Simulation summary

Crystal; Space group; Theory; Remark; Result; experiment
Cs2Co3N2S; P6/mmm; DFT-LDA; -; "volumetric mass density 4.306 g/cm^3; average nearest-neighbour interatomic distance 2.294 angstrom; lattice constant a 5.895 angstrom; c 6.441 angstrom; ⟨d⟩ from the Co site to its 2 NNs 1.702 angstrom"; -
AgTlSe2; R3m; PET-OMat-S (machine-learned potential); without LO-TO splitting; highest-frequency Γ mode without LO–TO splitting 162 cm-1; -
Hf4VN3; P63/mmc; GGA-PBEsol; -; "average DOS within approximately ±0.4 eV of the Fermi level 0.536 states/eV per atom; electron spin polarization in an energy window around EF 21.30 %; maximum local spin moment 1.233 μB"; -
MgZn4O5; C2/m; r2SCAN0; -; computed E_gap 4.42 eV; Mg0.2Zn0.8O (wurtzite, P63mc): band gap = 3.58 eV (film, 300 K, UV-Vis transmittance and reflectance)